DFT-LDA gives rhombohedral FeAlO3 in R-3, #148 a calculated direct gap Eg,dir of 1.059 eV. HSE06@PBE gives BeCd2HgTe4 in Pm a calculated direct gap Eg,dir of 1.272 eV. HSE06@PBE gives Sn2S3Se in P3m1 (+1.5% biaxial strain in the (0001) plane, other dimensions held) a calculated direct gap Eg,dir of 1.676 eV. As measured, CdSe (P63mc) has a band gap of 1.8 eV (295 K). HSE06 hybrid DFT predicts that wurtzite CdSe in P63mc has a calculated direct gap Eg,dir of 1.634 eV. GGA-PBEsol predicts that an isolated sheet of ordered SnS0.5Se1.5 has a calculated direct gap Eg,dir of 0.819 eV. optB88-vdW gives cubic Ca2LaNbO6 in Fm-3m, #225 a calculated direct gap Eg,dir of 3.066 eV. GGA-PBEsol gives Sc2S2Se in P-3m1 a calculated direct gap Eg,dir of 1.521 eV. PW91 gives Ge2ZrHfO6 in P4/mmm a calculated direct gap Eg,dir of 1.415 eV. GW (G0W0@PBE) predicts that Sc3InAl2N6 in P3m1 (at 8 GPa) has a calculated direct gap Eg,dir of 2.340 eV. HSE06@PBE gives orthorhombic BiSbSe3 in Pnma, #62 a calculated direct gap Eg,dir of 1.356 eV. PBE+D3(BJ) gives trigonal ordered In0.75Ga0.25Te0.5Se0.5 in P3m1, #156 (remark: doubtful: the gap is so narrow that the bands may be crossed or inverted) a calculated direct gap Eg,dir of 0.213 eV. GLLB-SC predicts that delafossite CuTaN2 in R-3m has a calculated direct gap Eg,dir of 2.164 eV. GGA-PBE gives trigonal ordered Cd0.25Hg0.25Zn0.5Te in P3m1, #156 a calculated direct gap Eg,dir of 0.371 eV. DFT-LDA gives hexagonal Cs3AgO in P63/mmc, #194 ((10-10) biaxial strain, ε = -3%) a calculated direct gap Eg,dir of 1.355 eV. GGA-PBE predicts that monoclinic LaLuTa2O8 in C2, #5 ((001) biaxial strain, ε = -1%) has a calculated direct gap Eg,dir of 4.089 eV. HSE06@PBE gives monoclinic Li2HfWO6 in C2, #5 (-0.8% [001] uniaxial strain) a calculated direct gap Eg,dir of 5.292 eV. HSEsol gives tetragonal ordered Sc0.5In0.5N in P4/mmm, #123 (-0.5% [001] uniaxial strain) a calculated direct gap Eg,dir of 2.188 eV. Experiment gives Si (Fd-3m) a smallest direct gap of 3.48 eV. LDA+SOC gives Si a calculated direct gap Eg,dir of 2.486 eV. HSE06@PBE gives GeSiAs2O in Cc (remark: doubtful: the step to a band edge, which was taken from another method's bands, may not hold here) a calculated direct gap Eg,dir of 1.579 eV. As measured, unstrained ZnS (zinc blende, F-43m) has a band gap of 3.68 eV (direct, bulk). MS2 predicts that zinc-blende ZnS in F-43m, #216 (+1.5% [111] uniaxial strain) has a calculated direct gap Eg,dir of 2.417 eV. In experiments on unstrained AlN (wurtzite, P63mc), the band gap is 6.2 eV (298 K). HSE03 gives AlN (+2% [0001] uniaxial strain) a calculated direct gap Eg,dir of 5.284 eV. DFT-LDA predicts that zinc-blende SnC has a calculated direct gap Eg,dir of 0.952 eV. HSE06 hybrid DFT predicts that monoclinic RbAlPBr in Cc, #9 ((100) in-plane biaxial strain of +1.5%, no out-of-plane cell relaxation) has a calculated direct gap Eg,dir of 2.832 eV. PBE0@PBE predicts that Li2GaAlO4 in C2/m has a calculated direct gap Eg,dir of 7.212 eV. When ScNbO4 (monoclinic wolframite-type, P2/c) is measured, the band gap is 4.8 eV (powder, UV-vis diffuse reflectance). HSEsol gives tetragonal ScNbO4 in P-4m2, #115 a calculated direct gap Eg,dir of 3.497 eV. HSE06@PBE gives CdSn3O4 in P4mm (on the lattice of ZnSn3O4) a calculated direct gap Eg,dir of 1.686 eV. r2SCAN meta-GGA gives tetragonal ordered Cs0.5Li0.5CuI3 in I-4m2, #119 (pressure: 1.5 GPa) (remark: doubtful: the gap is so narrow that the bands may be crossed or inverted) a calculated direct gap Eg,dir of 0.207 eV. GGA-PBEsol predicts that cubic Cs3AlF6 in Fm-3m has a calculated direct gap Eg,dir of 6.490 eV. HSE06@PBE gives orthorhombic LiSi2N3 in Cmc21, #36 ([100]–[001] shear strain: +1.12%) a calculated direct gap Eg,dir of 7.120 eV. GGA-PBE gives GaAl2AsSb2 in Imm2 a calculated direct gap Eg,dir of 0.592 eV. GGA-PBEsol gives orthorhombic Na2PtO2 in Immm, #71 (+1.5% [001] uniaxial strain) a calculated direct gap Eg,dir of 1.878 eV. GGA-PBEsol predicts that orthorhombic ordered Ba0.5Sr0.5PbO3 in Imm2, #44 ([100]–[010] shear strain: +4.5%) has a calculated direct gap Eg,dir of 0.435 eV.